Computed values

tetragonal ZrNbIn (I4mm) by mBEEF → cell volume per atom 20.5 A^3/atom
Fr2Tl2I3Br (Pm) by r²SCAN → cell volume per atom 50.3 A^3/atom
antifluorite Be$_{2}$Si by HISS → cell volume per atom 12.2 A^3/atom
tetragonal BaMgAsBr (P4/nmm) by HSE → cell volume per atom 29.5 A^3/atom
Sr2GeSe4 (Ama2), -0.75% biaxial strain in the (001) plane by GGA-PBEsol → cell volume per atom 27.9 A^3/atom [experiment: unstrained Sr2GeSe4 (Ama2): volume = 28.70 Å³/atom (diffraction)]
Zn2C3 (C2/m) by GGA-PBEsol → cell volume per atom 11.4 A^3/atom
orthorhombic Pd$_{6}$CuAu$_{2}$Zn$_{3}$ (Cmmm) by MACE-MPA-0 (machine-learned potential) → cell volume per atom 15.2 A^3/atom
hexagonal NaVI$_{3}$ (P6$_{3}$/mmc) by r²SCAN (remark: not the ground state) → cell volume per atom 37.6 A^3/atom
orthorhombic AgNCO (Cmcm) by HSE06+D3 → cell volume per atom 15.9 A^3/atom
trigonal CdIr$_{2}$Sn$_{2}$ (P-3m1), +1% biaxial strain in the (0001) plane by SCAN → cell volume per atom 19.1 A^3/atom
orthorhombic BaSrCaFeO$_{5}$ (Imm2), at 2 GPa by HSE → cell volume per atom 13.7 A^3/atom
monoclinic Cs$_{2}$CaCd$_{2}$S$_{4}$ (C2/m) by MACE-MPA-0 (machine-learned potential) → cell volume per atom 30.3 A^3/atom
tetragonal Mg$_{4}$NbO$_{5}$ (I4/m) by PET-OMat-S (machine-learned potential) → cell volume per atom 10.4 A^3/atom
Cu3Au-type VIr$_{3}$ by TM → cell volume per atom 13.7 A^3/atom [experiment: volume = 13.83 Å³/atom (diffraction)]
tetragonal VSbO$_{5}$ (P4/nmm) by BEEF-vdW → cell volume per atom 15.2 A^3/atom
tetragonal Sr$_{4}$La$_{2}$AlInO$_{2}$ (I4/mmm) by vdW-DF-C09 → cell volume per atom 26.2 A^3/atom
monoclinic Mg$_{3}$Pt$_{6}$CoNi$_{2}$ (C2/m) by MACE-MPA-0 (machine-learned potential) → cell volume per atom 14.5 A^3/atom
orthorhombic CsKPt$_{3}$Se$_{4}$ (Fmm2) by GGA-PBEsol → cell volume per atom 27.6 A^3/atom
cubic BaFeO3 (Pm-3m) by HSE → cell volume per atom 12.2 A^3/atom [experiment: BaFeO3 (R3m): volume = 13.08 Å³/atom (293 K, diffraction)]
InGaAlN3 (P3m1), -3% biaxial strain in the (11-20) plane by SCAN+rVV10 → cell volume per atom 11.8 A^3/atom
tetragonal Ta$_{4}$Au (I4/m) by EAM (force field) (remark: doubtful: it relaxed to a cell whose proportions differ from the given one's by over 8%) → cell volume per atom 18.3 A^3/atom
cubic spinel zinc gallium oxide, -1.5% uniaxial strain along [111] by GGA-PBEsol → cell volume per atom 10.3 A^3/atom
orthorhombic CsCuF$_{5}$ (Immm) by HSE → cell volume per atom 17.1 A^3/atom
MgAuZn (Imma) by GGA-PBEsol → cell volume per atom 17.0 A^3/atom
monoclinic Li$_{2}$Sn$_{2}$Se$_{3}$ (C2/m) by optB88-vdW → cell volume per atom 25.4 A^3/atom
monoclinic YB (P2$_{1}$/m) by PET-OMAD-S (machine-learned potential) → cell volume per atom 17.7 A^3/atom
tetragonal LaRu$_{2}$Si$_{2}$N (I4/mmm), +3% uniaxial strain along [110] by r2SCAN+SOC → cell volume per atom 16.2 A^3/atom
trigonal magnesia (MgO) (P3m1) by r2SCAN+D3(BJ)-ATM → cell volume per atom 11.7 A^3/atom [experiment: MgO (Fm-3m): volume = 9.44 Å³/atom (diffraction)]
cubic TiPdPtGa (F-43m) by HSE → cell volume per atom 15.0 A^3/atom
wurtzite BeO (P63mc), +1.5% biaxial strain in the (11-20) plane by r²SCAN → cell volume per atom 7.0 A^3/atom [experiment: unstrained BeO (P63mc): volume = 6.90 Å³/atom (diffraction)]
Zr2AgGa (P4/mmm) by GGA-PBEsol → cell volume per atom 18.5 A^3/atom
tetragonal MgAg$_{2}$SiS$_{4}$ (I-4) by r2SCAN+rVV10 → cell volume per atom 21.4 A^3/atom